First-principles data

Crystal  Space group  System  experiment  Functional  Remark  Result
BaAu2GeSe4  I222  -  -  DFT-HSE06  -  calculated smallest direct band-gap energy Eg,dir 1.04 eV; calculated Eg^SOC 1.02 eV
Cd3ZnSe4  P-43m  -  -  DFT-r2SCAN  -  calculated smallest direct band-gap energy Eg,dir 1.18 eV
La2ZrO5  Pnma  -  -  DFT-r2SCAN  -  average surface energy of the equilibrium crystal shape 0.90 J m⁻²; percentage of total facet area from the dominant form in the equilibrium morphology 46 %; flatness of the equilibrium crystal habit 1.07; elongation of the Wulff shape 1.09; sphericity Ψ of the equilibrium particle shape 0.894; formation energy of a 5 nm nanoparticle -3.616 eV atom⁻¹
YZr4N6  Cmcm  dilute Cu solute  -  DFT-r2SCAN  -  enthalpy of solution of Cu 1.46 eV; solution enthalpy ΔH_sol of Cu at the solid solubility limit 1.46 eV; V(cell with one Cu solute) − V(pristine cell) 3.6 Å3; ΔH_sol(saturation) − ΔH_sol(elemental reference) 0.00 eV
YPd2O4  I4_1/a  (211) face  -  DFT-r2SCAN  -  γ_surf 1.5 J m⁻²
Ba17MnCr12S36  P1  (1-20) face  -  DFT-r2SCAN  -  γ_surf 0.6 J m⁻²
TlCuTe  P4/nmm  (103) face  -  r2SCAN+rVV10  perhaps lowered by a distortion  γ_surf 0.2 J m⁻²
rock-salt ZrO  Fm-3m  no spin  ZrO (Fm-3m): volume = 12.33 Å³/atom (diffraction)  DFT-r2SCAN  -  average volume per atom 12 Å^3/atom
Ti2WPd  Fm-3m  -  -  DFT-PBEsol  -  ρ 10.59 g/cc; energy above the convex hull of competing phases 63 meV atom⁻¹; N(EF) 0.38 per eV per atom
Hf2GeP  P63/mmc  (10-10) surface  -  DFT-r2SCAN  -  work function 4.2 eV
Li3AgZn  R3m  (0001) face  -  DFT-r2SCAN  -  NH3 adsorption energy ΔE_ads in the molecular state from r2SCAN -0.71 eV
Y2SiTe  R-3m  -  -  r2SCAN+rVV10  -  net spin moment 0.0 μB per atom
LaBiO3  R3c  start: r²SCAN  -  G0W0@r2SCAN  -  minimum direct gap from r²SCAN-based G₀W₀ 4.93 eV; direct QP gap minus fundamental QP gap (G_0W_0 from r2SCAN) 0.15 eV
Ag2In2GeSe6  Cc  (111) face  -  DFT-r2SCAN  -  γ_surf 0.3 J m⁻²
rucklidgeite (PbBi2Te4)  R-3m  (0001) surface  -  r2SCAN+rVV10  -  γ_surf 0.1 J m⁻²
Tm2TiO5  Pnma  chlorine interstitial  -  the study of a defect in HSE06 (with r2SCAN's lattice and size correction)  4f levels left out  donor level below the CBM (HSE06) 3.95 eV; EA − E_VBM of the defect (HSE06) 1.31 eV; deepest defect level from the nearest band edge (HSE06) 1.31 eV
Ag2SnTeSe2  Cmc21  -  -  HSE06 with spin-orbit coupling where it matters, averaged at 300 K, over all directions  -  HSE06 mean hole effective mass mh* 0.67 m_0
Ni3Si4  R-3m  nitrogen interstitial  -  DFT-r2SCAN  -  change in cell volume induced by one extra nitrogen atom 8.5 Å3; change in total magnetic moment of the cell on adding one N atom 0.00 Bohr magnetons
La3Pt4In7  C2/m  (112) face  -  DFT-r2SCAN  on (112), O next to In and La, H to Pt  EFS(H2O dissociation, adjacent fragments, r²SCAN) -1.58 eV
Sc5Te3  P63/mcm  -  -  DFT-r2SCAN  -  net spin moment 0.0 μB per atom
RuPt8Ga7Sn8  F-43m  -  -  DFT-PBEsol  -  heat of formation -0.5 eV atom⁻¹
Ta2Cr2C3  C2/m  (31-1) face  -  DFT-r2SCAN  on (31−1), O next to Ta, H to Cr and Ta  r2SCAN activation energy for dissociation of adsorbed H2O 0.63 eV; EFS(H2O dissociation, adjacent fragments, r²SCAN) -1.65 eV; TS energy for H2O bond scission calculated with the r2SCAN meta-GGA -0.23 eV
NdVO3  Pnma  -  -  r2SCAN+U+rVV10  -  heat of formation -3.2 eV atom⁻¹
Ag2BeSiSe4  I-4  (110) face  -  the study of adsorption in HSE06+D4 (starting from r2SCAN's structures)  at this coverage  E_ads(H) from HSE06+D4 0.55 eV